{"compound": "TiCrIr6", "space_group": "#187", "method": "hybrid DFT (HSE06)", "calculated bandgap energy [eV]": 0.0}
{"compound": "Ba4Pt", "space_group": "Pm-3m", "system": "-0.75% biaxial strain in the (001) plane", "method": "HISS", "calculated bandgap energy [eV]": 0.0}
{"compound": "MnFeB8", "space_group": "#10", "method": "HSEsol", "calculated bandgap energy [eV]": 0.0}
{"compound": "PSeCl", "space_group": "#11", "system": "on the lattice of AsSeCl", "method": "HSE06+D3(BJ)", "calculated bandgap energy [eV]": 1.1}
{"compound": "PdCu3Au3In5", "space_group": "#156", "method": "hybrid DFT (HSE06)", "calculated bandgap energy [eV]": 0.0}
{"compound": "cyclodecasulfur (sulfur)", "experiment": "S (Fddd): band gap 2.5 eV", "method": "LC-ωPBE", "calculated bandgap energy [eV]": 8.2}
{"compound": "SnPTe3", "space_group": "#148", "method": "rev-vdW-DF2", "calculated bandgap energy [eV]": 0.0}
{"compound": "indium arsenide (InAs)", "space_group": "#194", "experiment": "InAs (zinc blende, F-43m): band gap 0.42 eV", "method": "AM05", "calculated bandgap energy [eV]": 0.0}